DFT results

CaO3Sb (space group Pm-3m) (keeping the SrSbO3 lattice) was studied in LDA, where its N(E) within ~0.2 eV of E_F equals 0.145 states/eV per atom.

Within LDA (VWN), tungsten (W) is found to have a N(E) within ~0.2 eV of E_F of 0.478 states/eV per atom and an average v_F of 8.383 10⁵ m/s.

Within LDA, FeMn3Si4 (space group R3) is found to have a N(E) within ~0.2 eV of E_F of 1.018 states/eV per atom.

HfPd4AuZn2 (space group R-3m) was studied in PBE, where its N(E) within ~0.2 eV of E_F equals 0.506 states/eV per atom.

As3CsHg4 (space group P4/mmm) (keeping the CsCd4As3 lattice) was studied in r²SCAN, where its N(E) within ~0.2 eV of E_F equals 0.164 states/eV per atom.

L10 FePt was studied in AM05, where its N(E) within ~0.2 eV of E_F equals 0.651 states/eV per atom, its average v_F equals 5.126 10⁵ m/s, its spin polarization near the Fermi level equals -35.74 % and its largest local spin magnetic moment μ_spin equals 2.828 μB. In experiments on FePt (P4/mmm), the ordered moment is 2.8 μB (for Fe, by neutron diffraction, on a bulk sample).

B2 LaZn was studied in RPBE, where its N(E) within ~0.2 eV of E_F equals 1.121 states/eV per atom, its average v_F equals 3.732 10⁵ m/s, its orientationally averaged unscreened plasma frequency equals 4.404 eV and its ρ_0λ averaged over transport directions equals 12.47 10⁻¹⁶ Ω m².

Within PBE+rVV10L, MoW (space group P4/mmm) is found to have a N(E) within ~0.2 eV of E_F of 0.541 states/eV per atom.

Within PBE, CGe7 (space group P3m1) (remark: doubtful) is found to have a N(E) within ~0.2 eV of E_F of 0.069 states/eV per atom.

Within PBE, PbTe2Zn (space group R-3m) (keeping the PbCdTe2 lattice) (remark: doubtful) is found to have a N(E) within ~0.2 eV of E_F of 0.159 states/eV per atom.

CsCl-type ruthenium aluminide (+2.4% strain along [110], no Poisson relaxation) was studied in PBE, where its N(E) within ~0.2 eV of E_F equals 0.830 states/eV per atom, its average v_F equals 5.317 10⁵ m/s, its ΔE vs. the undeformed cell equals 8.342 meV/atom and its σ_uniaxial (tensile > 0) equals 7.893 GPa.

Cd2SeTe (space group P-6m2) was studied in LDA, where its N(E) within ~0.2 eV of E_F equals 0.177 states/eV per atom and its average v_F equals 4.185 10⁵ m/s.

CdMnSeTe (space group P3m1) (keeping the CdZnSeTe lattice) was studied in PBEsol (remark: doubtful: the average over energy may be far from the value at the Fermi level itself, and can even change the other way), where its N(E) within ~0.2 eV of E_F equals 0.114 states/eV per atom and its spin polarization near the Fermi level equals -36.78 %.

Within AM05, CoPdRuSi6 (space group I4mm) is found to have a N(E) within ~0.2 eV of E_F of 0.409 states/eV per atom.

MoNW (space group R3m) was studied in AM05, where its N(E) within ~0.2 eV of E_F equals 0.539 states/eV per atom and its average v_F equals 4.105 10⁵ m/s.

Within r²SCAN, CFeMn2Sn (space group P4/mmm) (at 4 GPa) is found to have a N(E) within ~0.2 eV of E_F of 0.696 states/eV per atom, a spin polarization near the Fermi level of -19.00 % and a largest local spin magnetic moment μ_spin of 3.362 μB.

Within PBE, CSiTi2 (space group R-3m) is found to have a N(E) within ~0.2 eV of E_F of 0.462 states/eV per atom and an average v_F of 4.086 10⁵ m/s.

Within LDA, C3Ta2V (space group I4/mmm) (-0.75% isotropic strain within the (001) plane) is found to have a N(E) within ~0.2 eV of E_F of 0.374 states/eV per atom, a ΔE vs. the undeformed cell of 3.088 meV/atom and an average in-plane stress (tensile positive) of -6.868 GPa.

ZnCu (space group P4mm) was studied in vdW-DF2 (remark: doubtful), where its N(E) within ~0.2 eV of E_F equals 0.246 states/eV per atom.

Within PBEsol, N2TaZr (space group P-6m2) (keeping the ZrMoN2 lattice) is found to have a N(E) within ~0.2 eV of E_F of 0.448 states/eV per atom and an average v_F of 6.219 10⁵ m/s.

Within PBE, In2NAs (space group R3m) (+0.5% biaxial strain in the (11-20) plane) is found to have a N(E) within ~0.2 eV of E_F of 0.206 states/eV per atom, a ΔE vs. the undeformed cell of 0.408 meV/atom and an average in-plane stress (tensile positive) of 0.592 GPa.

Within r²SCAN, CCr3Hf2N4 (space group R-3m) (keeping the Hf2Ti3CN4 lattice) is found to have a N(E) within ~0.2 eV of E_F of 0.204 states/eV per atom, a spin polarization near the Fermi level of 25.37 % and a largest local spin magnetic moment μ_spin of 2.923 μB.

GeHfRh (space group P-62m) (+2% strain along [0001], no Poisson relaxation) was studied in PBE, where its N(E) within ~0.2 eV of E_F equals 0.644 states/eV per atom, its ΔE vs. the undeformed cell equals 4.698 meV/atom and its σ_uniaxial (tensile > 0) equals 4.540 GPa.

Within PBE, Ti2MoPtSi4 (space group Pm) (at 16 GPa) is found to have a N(E) within ~0.2 eV of E_F of 0.604 states/eV per atom.